Simulation summary

[derived from a Pourbaix diagram (r2SCAN, with tabulated energies of ions and oxides)] Cd2Mn3O8 (C2/m), pH: 14: maximum aqueous decomposition free energy per manganese atom between 0.6 and 1.5 V at pH 14 = 0.37 eV
[derived from a Pourbaix diagram (r2SCAN+rVV10, with tabulated energies of ions and oxides)] 2H-barium manganite (P6_3/mmc): maximum aqueous decomposition free energy per manganese atom between 0.6 and 1.5 V at pH 14 = 0.65 eV
[derived from a Pourbaix diagram (r2SCAN+U, with tabulated energies of ions and oxides)] Ca2Mn3O8 (C2/m): maximum aqueous decomposition free energy per manganese atom between 0.6 and 1.5 V at pH 14 = 0.44 eV
[derived from a Pourbaix diagram (r2SCAN+rVV10, with tabulated energies of ions and oxides)] Mn2NiO6Tl2 (R-3): maximum aqueous decomposition free energy per manganese atom between 0.6 and 1.5 V at pH 14 = 2.20 eV